According to DFT-HSE06, Gd$_3$Fe$_4$CmO$_{12}$ (#6) has a computed E$_g$^dir of 3.64 eV and a bandgap calculated with spin–orbit coupling (SOC) of 3.16 eV.

According to DFT-HSE06, rhombohedral Rb2KSbF6 (#146) has a computed E$_g$^dir of 5.92 eV, a bandgap calculated with spin–orbit coupling (SOC) of 5.85 eV and a computed minimum vertical band gap in the presence of SOC of 5.87 eV.

According to DFT-HSE06, TiAc$_4$O$_4$Se$_4$ (#12) has a computed E$_g$^dir of 1.57 eV, a bandgap calculated with spin–orbit coupling (SOC) of 1.47 eV and a computed minimum vertical band gap in the presence of SOC of 1.47 eV.

In experiments on GeSe (Pnma), the smallest direct gap is 1.15 eV (single crystal, room-temperature absorption). In experiments on GeSe (orthorhombic, Pnma), the band gap is 1.16 eV. According to DFT-HSE06, GeSe (#160) has a computed E$_g$^dir of 0.86 eV and a bandgap calculated with spin–orbit coupling (SOC) of 0.54 eV.

According to DFT-HSE06, NaIO2F2 (Cmcm) has a computed E$_g$^dir of 6.15 eV, a bandgap calculated with spin–orbit coupling (SOC) of 5.94 eV and a computed minimum vertical band gap in the presence of SOC of 6.06 eV.

In the lab, Ag2CO3 (monoclinic, P21/m) shows a band gap of 2.5 eV. At the DFT-HSE06 level, Ag2CO3 (P31c) shows a computed E$_g$^dir of 2.25 eV and a bandgap calculated with spin–orbit coupling (SOC) of 2.24 eV.

According to DFT-HSE06, α-Se$_2$Br$_2$ has a computed E$_g$^dir of 2.59 eV and a bandgap calculated with spin–orbit coupling (SOC) of 2.16 eV.

At the DFT-HSE06 level, C6H6N2O4S (P21) shows a computed E$_g$^dir of 4.17 eV and a bandgap calculated with spin–orbit coupling (SOC) of 4.17 eV.

According to DFT-HSE06, MgMn$_6$P$_6$O$_{24}$ (#1) has a computed E$_g$^dir of 1.91 eV.

At the DFT-HSE06 level, Cs$_2$TeS$_3$ (#14) shows a computed E$_g$^dir of 3.39 eV, a bandgap calculated with spin–orbit coupling (SOC) of 3.33 eV and a computed minimum vertical band gap in the presence of SOC of 3.35 eV.

Experiment gives KTaO3 (Pm-3m) a smallest direct gap of 4.15 eV (295 K, spectroscopic ellipsometry) and a band gap of 3.6 eV (n-type). At the DFT-HSE06 level, KTaO3 (Pm-3m) shows a computed E$_g$^dir of 4.23 eV, a bandgap calculated with spin–orbit coupling (SOC) of 3.44 eV and a computed minimum vertical band gap in the presence of SOC of 4.02 eV.

At the DFT-HSE06 level, MnCeBr$_6$ (#162) shows a computed E$_g$^dir of 2.02 eV.

According to DFT-HSE06, Y3Fe2Ga3O12 (Ia-3d) has a computed E$_g$^dir of 4.06 eV.

According to DFT-HSE06, C$_6$H$_8$N$_2$OS (#14) has a computed E$_g$^dir of 4.41 eV and a bandgap calculated with spin–orbit coupling (SOC) of 4.41 eV.

According to DFT-HSE06, LaTaO$_6$Te (#2) has a computed E$_g$^dir of 4.91 eV, a bandgap calculated with spin–orbit coupling (SOC) of 4.85 eV and a computed minimum vertical band gap in the presence of SOC of 4.87 eV.

At the DFT-HSE06 level, CoAsP (#14) shows a computed E$_g$^dir of 0.82 eV and a bandgap calculated with spin–orbit coupling (SOC) of 0.72 eV.

At the DFT-HSE06 level, C$_{20}$H$_{22}$N$_4$O$_6$S$_2$ (#2) shows a computed E$_g$^dir of 3.13 eV and a bandgap calculated with spin–orbit coupling (SOC) of 3.12 eV.

According to DFT-HSE06, Cd$_2$Na$_3$Cl$_7$ (#36) has a computed E$_g$^dir of 4.56 eV and a bandgap calculated with spin–orbit coupling (SOC) of 4.56 eV.

According to DFT-HSE06, Na3Eu2(BO3)3 (Amm2) has a computed E$_g$^dir of 3.14 eV.

At the DFT-HSE06 level, Na4VS4 (I-42m) shows a computed E$_g$^dir of 2.13 eV.

According to r2SCAN+rVV10, SnCdSr$_2$Cl$_8$ (#10) has a computed E$_g$^dir of 3.69 eV and a bandgap calculated with spin–orbit coupling (SOC) of 3.44 eV.

According to DFT-HSE06, MnZr2TiS6 (R3) has a computed E$_g$^dir of 0.60 eV.

According to DFT-r2SCAN, ErP$_3$O$_9$ (#9) (remark: 4f levels left out) has a computed E$_g$^dir of 6.52 eV.

At the DFT-HSE06 level, U$_3$RhRb$_2$O$_{12}$ (#166) shows a computed E$_g$^dir of 1.58 eV.